Formula, Symmetry, System, Theory, Remark, Result, lab value
K₂CaCd₂Te₄, "C2/m, monoclinic", -, DFT-PBEsol, -, ΔH_f -0.9 eV/atom, -
MgZn₂Se₃, "P31m, trigonal", -, mBJ, -, hole eff. mass (directional harmonic avg.) 0.528 mₑ, -
B₂NP, "P-4m2, tetragonal", -, AM05, -, frequency of the lowest Γ-point optical mode (negative values denote imaginary frequencies) 397.7 cm^-1, -
PdAl2F6, Fm-3m, on the lattice of PdTl2F6, DFT-r2SCAN, -, average nearest-neighbor distance ⟨d_NN⟩ 2.166 Å; ⟨d⟩ from the Al site to its 12 NNs 3.029 Å, -
K₂Na₂ThS₄, "C2/m, monoclinic", -, DFT-PBEsol, -, Debye temperature from elastic constants 226.1 K, -
In3AlP4, R3m, -, GW (G₀W₀@r2SCAN), -, calculated min. direct gap 1.837 eV, "In3AlP4 (alloy, P63mc): band gap 2.05 eV (nanostructure, 300 K, cathodoluminescence)"
RbLiCd₃O₄, "Cm, monoclinic", -, TASK, -, hole eff. mass (directional harmonic avg.) 1.146 mₑ, -
SrMg₂Bi₂, "I4/mmm, tetragonal", -, MN15-L, -, median photon energy hν for optical transitions 2.522 eV, -
Ba2CdTe2F2, P-4m2, -, PBEsol+D3, without LO-TO splitting, ω_max(Γ) 263 cm^-1, -
Mg₃HgO₄, "Imm2, orthorhombic", -, DFT-r2SCAN, -, ΔH_f -2.2 eV/atom, -
Sc2InAl3N6, P-3m1, -0.8% biaxial strain in the (0001) plane, DFT-r2SCAN, -, strain energy 2.494 meV per atom; mean in-plane normal stress in the tension-positive convention -4.719 GPa, -
CsKH₂Br₄, "I422, tetragonal", -, OFR2, -, average electron effective mass 0.37 mₑ, -
RbNaZnF₆, "P312, trigonal", -, WC, -, volume 18 Å3/atom, -
CdSiPBi, I212121, +2.4% uniaxial strain along [010], CAM-B3LYP, -, volume 27 Å3/atom, -
VW, Cmme, -, DFT-r2SCAN, -, volume 15 Å3/atom, -
Pb₄SSe₂Te, "R3m, rhombohedral", -, DFT-PBEsol, -, ΔH_f -0.5 eV/atom, -
CoAsO₄, "C2/m, monoclinic", +1.2% equibiaxial strain in (100), HSE06+D3(BJ), without LO-TO splitting, ω_max(Γ) 716 cm^-1, -
TiMoS₂Te₂, "P3m1, trigonal", -, SCAN+rVV10, -, ΔH_f -0.8 eV/atom, -
Zr₈Pd, "I4/mmm, tetragonal", same cell size and shape as Ta₈Pd, DFT-HSE06, -, calculated bandgap 0.0 eV, -
CdZn₃O₄, "R3m, rhombohedral", -0.8% equibiaxial strain in (11-20), DFT-r2SCAN, without LO-TO splitting, ω_max(Γ) 591 cm^-1, -
VTaCSe₂, "P3m1, trigonal", +1.5% equibiaxial strain in (11-20), HSE06+D3(BJ), -, calculated bandgap 0.0 eV, -
Zn2Si, Immm, -, DFT-HSE06, -, frequency of the lowest Γ-point optical mode (negative values denote imaginary frequencies) 82.41 cm^-1, -
Zr2Ni2GeSi, P4mm, on the lattice of Nb2Ni2GeSi, PBEsol+DMFT, -, long-time d-shell moment in the paramagnet (maximum over sites) 0.101 μB; largest unscreened (instantaneous) d-shell local moment 1.003 μB; mass enhancement m*/m 1.256, -
BeTe, P42/mnm, -, DD-RSH-CAM, -, calculated bandgap 2.9 eV, BeTe (F-43m): band gap 2.8 eV